Simulation summary

copper gold oxide (Cu₃Au₂O₆) (space group C2, #5)
functional: DFT-r2SCAN
bulk elastic modulus: 105 GPa

Rh2Sb (space group Pnma)
functional: DFT-PBE
bulk elastic modulus: 170 GPa

sodium aluminum hydride (NaAlH₄) (space group P1̄, #2)
functional: DFT-PBE
bulk elastic modulus: 4 GPa

Cs3Bi (space group Fm-3m)
functional: r²SCAN+rVV10
bulk elastic modulus: 12 GPa

D03 Fe₃Co (space group Fm3̄m, #225)
functional: DFT-r2SCAN
bulk elastic modulus: 202 GPa

VRuRhZn intermetallic (space group F4̄3m, #216)
functional: DFT-r2SCAN
bulk elastic modulus: 244 GPa

AlB2-type TiB₂
functional: DFT-r2SCAN
bulk elastic modulus: 261 GPa
expt.: bulk modulus 246 GPa (ceramic, average over several tests, plate impact tests)

europium manganese silicide (EuMnSi) (space group P4/nmm, #129)
functional: DFT-r2SCAN
bulk elastic modulus: 52 GPa

gadolinium actinium oxide (GdAcO₃) (space group Pnma, #62)
functional: DFT-r2SCAN
bulk elastic modulus: 135 GPa

Ti₂Cu₄Sn₃ intermetallic (space group P3m1, #156)
functional: DFT-r2SCAN
bulk elastic modulus: 108 GPa

RbAlGe₃O₈ (space group P1̄, #2)
functional: r²SCAN+rVV10
bulk elastic modulus: 112 GPa

cubic LiTiS₂
functional: DFT-PBE
bulk elastic modulus: 59 GPa

Ta₆FeNi₂ intermetallic (space group I4/mcm, #140)
functional: DFT-r2SCAN
bulk elastic modulus: 232 GPa

EuMg intermetallic (space group Cmcm, #63)
functional: DFT-PBE
bulk elastic modulus: 21 GPa

lithium strontium europium phosphide (Li₂SrEuP₂) (space group P3̄m1, #164)
functional: DFT-r2SCAN
bulk elastic modulus: 49 GPa

rhombohedral BS
functional: r²SCAN+rVV10
bulk elastic modulus: 60 GPa
expt.: bulk modulus 42.2 GPa (rhombohedral r-BS, powder, 300 K, synchrotron X-ray diffraction in diamond anvil cell)

Sc₃In₃Sn₄ intermetallic (space group Cmmm, #65)
functional: DFT-r2SCAN
bulk elastic modulus: 66 GPa

titanium vanadium nitride (TiVN₂) (space group I4₁/amd, #141), spin polarization neglected
functional: DFT-r2SCAN
bulk elastic modulus: 331 GPa

vanadium platinum carbide (V₃PtC) (space group Pm3̄m, #221)
functional: DFT-r2SCAN
bulk elastic modulus: 226 GPa

cesium sodium thorium fluoride (CsNa₃Th₂F₁₂) (space group R3, #146)
functional: DFT-r2SCAN
bulk elastic modulus: 22 GPa

Li₆CaPb₂ intermetallic (space group P3̄m1, #164)
functional: DFT-r2SCAN
bulk elastic modulus: 27 GPa

MoCrB8 (space group P2/m)
functional: DFT-r2SCAN
bulk elastic modulus: 259 GPa

CaSi₂CN₂ (space group Cc, #9)
functional: DFT-r2SCAN
bulk elastic modulus: 193 GPa

GeO₂ (space group P2/m, #10)
functional: r²SCAN+rVV10
bulk elastic modulus: 71 GPa
expt.: GeO2 (P42/mnm): bulk modulus 259 GPa (single crystal, ultrasonics)